Computed values

Formula & Space group & System & lab value & Method & Remark & Result \\
\hline
Cs1 Mn2 P2 & I4/mmm, tetragonal & AFM, alternating (100) planes & - & r2SCAN & - & computed E$_{gap}$ 0.00 eV \\
Co2PtCuAl2 & P-4m2 & - & - & PBEsol & - & enthalpy of formation 0.05 eV/atom \\
WSeS & P-6m2 & - & - & PBE+D3(BJ) & - & lattice constant a 3.215 Å; c 24.95 Å; ρ$_{calc}$ 8.771 g/cm^3; ⟨d$_{NN}$⟩ 2.462 Å \\
ordered AlP$_{0.5}$As$_{0.5}$ & Pmn2$_{1}$, orthorhombic & - & - & PBEsol & doubtful & average high-frequency dielectric constant 8.942; orientationally averaged refractive index in the long-wavelength limit 2.990 \\
O6 Pb2 Ti1 Zr1 & Pmm2, orthorhombic & (100) biaxial strain, ε = +1% & - & MACE-MPA-0 (machine-learned potential) & doubtful: it relaxed to a cell whose proportions differ from the given one's by over 8% & V/N 14.9 A^3/atom \\
Co1 Lu4 Ni2 & P$\bar{3}$, trigonal & - & - & PBE & - & enthalpy of formation -0.36 eV/atom \\
K1 Mn1 Se2 & C2/c, monoclinic & - & - & PBE & doubtful: it includes the strain energy of another functional's geometry & enthalpy of formation -0.80 eV/atom \\
alpha-Ti & P6$_{3}$/mmc, hexagonal & - & shear modulus 44 GPa, Young's modulus 116 GPa (hcp), C11 162.4 GPa (hcp, single crystal, 298 K), C12 92 GPa (α, hexagonal close-packed, single crystal, 298 K, adiabatic), C13 67.16 GPa (hcp, single crystal, 298 K), C33 180.7 GPa (single crystal) & spline MEAM (force field) & - & arithmetic mean of the Voigt and Reuss shear moduli 47.98 GPa; polycrystalline Young's modulus (Hill) 126.1 GPa; c$_{11}$ 175.6 GPa; c$_{12}$ 97.03 GPa; c$_{13}$ 74.27 GPa; c$_{33}$ 176.1 GPa \\
Hf1 O4 Sn1 & Cmmm, orthorhombic & - & - & PBEsol & - & computed E$_{gap}$ 1.98 eV \\
Rb2CuCl4 & Cmce & +2% biaxial strain in the (001) plane & - & vdW-DF-cx & - & largest atomic spin magnetic moment 0.451 Bohr magnetons \\
Sn3GeO4 & Cm & at 1 GPa & - & rVV10 & - & V/N 17.2 A^3/atom \\
Ga2 Lu3 Mn3 Si1 & P$\bar{6}$, hexagonal & -3% biaxial strain in (0001), no Poisson relaxation & - & PBEsol & - & ⟨d$_{NN}$⟩ 2.602 Å; minimum distance from Lu to its nearest neighbors 2.771 Å; first-shell Lu bond distance (max.) 3.362 Å \\
Ag2InScO4 & P-3m1 & +2% biaxial strain in the (0001) plane & - & HSEsol & - & computed smallest valence-to-conduction band gap at the same k-point 3.050 eV \\
ordered Cd$_{0.5}$Mg$_{0.5}$Se & P3m1, trigonal & - & - & r2SCAN+SOC & - & computed E$_{gap}$ 1.85 eV \\
orthorhombic tridymite (SiO2) & C2221 & +2.25% shear strain between [001] and [010] & - & non-SCC DFTB (tight binding) & - & energy relative to the unstrained structure 0.713 meV per atom; shear stress σ$_{s}$ 0.726 GPa \\
Cd1 Cu1 O2 & P3m1, trigonal & uniaxial strain ε = +1.6% along [0001] & - & LDA & doubtful & energy relative to the unstrained structure 1.172 meV per atom; σ (uniaxial, tension positive) 1.941 GPa \\